How well do first-principles methods describe manganosite (MnO)?

Shear modulus. In the lab it is 68.7 GPa (manganosite, single crystal, 298 K, Hill average from single-crystal moduli). Calculations give 62 GPa with r2SCAN and 68 GPa with r2SCAN+U.

Volume. Measurements give 10.97 Å³/atom (diffraction), 10.99 Å³/atom (diffraction) and 10.98 Å³/atom (diffraction). Calculations give 10.71 Å³/atom with MS2, 10.96 Å³/atom with r2SCAN+U, 11.46 Å³/atom with PBE+U, 11.1 Å³/atom with LAK, 10.71 Å³/atom with SCAN, 11.55 Å³/atom with vdW-DF2, 10.88 Å³/atom with PBE, 10.38 Å³/atom with PBEsol, 10.52 Å³/atom with PBEsol, at 300 K with vibrations, on the crystal relaxed again in that, 10.75 Å³/atom with r2SCAN, 10.86 Å³/atom with PBE0, 10.85 Å³/atom with HSE06, 11.27 Å³/atom with BEEF-vdW and 9.9 Å³/atom with LDA.

Néel temperature. Measurements give 122 K (rock-salt). Calculations give 138 K with r2SCAN and 94 K with r2SCAN+U fit to orders, Monte Carlo.